First-principles data

Co2N in Pnnm (+1.6% biaxial strain in the (001) plane) was studied in r2SCAN+rVV10, where its electronic DOS in a window of about ±0.2 eV centered on the Fermi energy equals 0.797 states/eV per atom, its strain energy per atom equals 5.744 meV atom⁻¹ and its mean in-plane stress σ_∥ (positive = tensile) equals 6.463 GPa.

Within DFT (PBEsol), Mo2RuAg in P4mm is found to have an electronic DOS in a window of about ±0.2 eV centered on the Fermi energy of 0.955 states/eV per atom, a mean Fermi velocity ⟨v_F⟩ of 2.640 10⁵ m/s, an elastic modulus C11 of 245.1 GPa, an elastic modulus C12 of 245.4 GPa, an elastic modulus C13 of 180.6 GPa and an elastic modulus C33 of 214.7 GPa.

orthorhombic ordered Sn0.5Ge0.5 in Pmna (+1% [010] uniaxial strain) was studied in BLYP, where its electronic DOS in a window of about ±0.2 eV centered on the Fermi energy equals 0.099 states/eV per atom.

Within r2SCAN+SOC, Heusler NbCo2Al is found to have an electronic DOS in a window of about ±0.2 eV centered on the Fermi energy of 0.211 states/eV per atom, a largest on-site spin moment of 1.181 μB and a maximum absolute local orbital moment of 0.032 μB. Measurements on it find an ordered moment of 0.67 μB (for Co).

LaCu2Al3 in P6/mmm was studied in AM05, where its electronic DOS in a window of about ±0.2 eV centered on the Fermi energy equals 0.298 states/eV per atom, its Hill shear modulus equals 65.19 GPa, its E_VRH equals 160.3 GPa, its elastic modulus C11 equals 163.7 GPa, its elastic modulus C12 equals 57.68 GPa and its elastic modulus C13 equals 61.76 GPa.

rhombohedral Sc2NS in R3m was studied in DFT (r2SCAN), where its electronic DOS in a window of about ±0.2 eV centered on the Fermi energy equals 0.452 states/eV per atom, its mean Fermi velocity ⟨v_F⟩ equals 3.449 10⁵ m/s, its directionally averaged bare plasma frequency equals 3.346 eV, its in-plane Drude plasma frequency equals 3.902 eV, its ħω_p,c equals 1.770 eV and its ρ_0λ averaged over transport directions equals 16.52 10⁻¹⁶ Ω m².

Within DFT (PBEsol), TiZrIn in P63/mmc is found to have an electronic DOS in a window of about ±0.2 eV centered on the Fermi energy of 1.145 states/eV per atom, a Hill shear modulus of 52.68 GPa, an E_VRH of 136.5 GPa, an elastic modulus C11 of 186.3 GPa, an elastic modulus C12 of 99.69 GPa and an elastic modulus C13 of 62.37 GPa.

Within MS2, tetragonal Ti4N3 in I4/mmm is found to have an electronic DOS in a window of about ±0.2 eV centered on the Fermi energy of 0.518 states/eV per atom.

La4PAsSb2 in P2/m (-0.5% uniaxial strain along [001]) was studied in r2SCAN+D3(BJ)-ATM+SOC, where its electronic DOS in a window of about ±0.2 eV centered on the Fermi energy equals 0.081 states/eV per atom.

Within rSCAN, tetragonal MoPtAl2 in P4/mmm (under biaxial strain of -1% in the (001) plane) is found to have an electronic DOS in a window of about ±0.2 eV centered on the Fermi energy of 0.706 states/eV per atom, a mean Fermi velocity ⟨v_F⟩ of 3.038 10⁵ m/s, a strain energy per atom of 0.683 meV atom⁻¹ and a mean in-plane stress σ_∥ (positive = tensile) of -0.583 GPa.

cubic TiPdNiIn in F-43m was studied in OFR2, where its electronic DOS in a window of about ±0.2 eV centered on the Fermi energy equals 0.841 states/eV per atom and its mean Fermi velocity ⟨v_F⟩ equals 3.135 10⁵ m/s.

tetragonal TaNi6Cd in P4/mmm (constrained to the TaNi6In lattice) was studied in BEEF-vdW, where its electronic DOS in a window of about ±0.2 eV centered on the Fermi energy equals 0.915 states/eV per atom.